{"compound": "ZnAl2SiN4", "space_group": "Pm", "method": "MACE-MPA-0+D3(BJ) (machine-learned potential)", "volume [Å³ per atom]": 10.5}
{"compound": "C2H6Cl5SeTa", "space_group": "Cmc21", "system": "at 2 GPa", "method": "r2SCAN+D3(BJ)", "volume [Å³ per atom]": 15.2}
{"compound": "ScAgLiAl", "space_group": "F-43m", "method": "MACE-MPA-0 (machine-learned potential)", "volume [Å³ per atom]": 17.2}
{"compound": "C4F6", "space_group": "R-3m", "system": "under biaxial strain of +3% in the (0001) plane", "method": "r2SCAN+D3(BJ)", "remark": "doubtful: two programs disagree under rVV10", "volume [Å³ per atom]": 14.5}
{"compound": "TiS2", "space_group": "R-3m", "system": "at p = 3 GPa", "method": "rev-vdW-DF2", "volume [Å³ per atom]": 19.0, "measured": "TiS2 (C2/m) at ambient pressure: volume = 39.12 Å³/atom (diffraction)"}
{"compound": "Mg3MoN4", "space_group": "C2/m", "method": "r²SCAN", "volume [Å³ per atom]": 12.1}
{"compound": "Rb2K2AuBr2Cl", "space_group": "P2/m", "system": "under biaxial strain of +1.2% in the (001) plane", "method": "PET-OMAD-S (machine-learned potential)", "volume [Å³ per atom]": 37.2}
{"compound": "NbCu7", "space_group": "Fm-3m", "method": "PET-OMat-S (machine-learned potential)", "volume [Å³ per atom]": 13.0}
{"compound": "rock-salt YN", "system": "+1% axial strain in the [001] direction", "method": "r²SCAN", "volume [Å³ per atom]": 14.8, "measured": "unstrained YN (Fm-3m): volume = 14.65 Å³/atom (diffraction)"}
{"compound": "Ga5NP4", "space_group": "Imm2", "method": "GGA-PBEsol", "volume [Å³ per atom]": 18.1}
{"compound": "CsRb3P2Br10", "space_group": "Pmm2", "system": "at 0.5 GPa", "method": "r²SCAN", "volume [Å³ per atom]": 35.3}
{"compound": "Cr3Ge", "space_group": "Pm-3n", "system": "-1% uniaxial strain along [111]", "method": "AM05", "volume [Å³ per atom]": 11.5}
{"compound": "antiperovskite Ca3SnO", "space_group": "Pm-3m", "system": "under biaxial strain of +0.75% in the (110) plane", "method": "WC", "volume [Å³ per atom]": 22.2, "measured": "unstrained Ca3SnO (Pm-3m): volume = 22.59 Å³/atom (diffraction)"}
{"compound": "YbFCl", "space_group": "P4/nmm", "method": "HSE", "remark": "doubtful: two programs disagree under PBEsol", "volume [Å³ per atom]": 16.2}
{"compound": "Ru2Hf2C3", "space_group": "C2/m", "system": "+1.5% uniaxial strain along [001]", "method": "GGA-PBEsol", "volume [Å³ per atom]": 12.3}
{"compound": "SbInF6", "space_group": "R-3", "system": "under biaxial strain of -2.25% in the (0001) plane", "method": "GGA-PBEsol", "volume [Å³ per atom]": 16.6}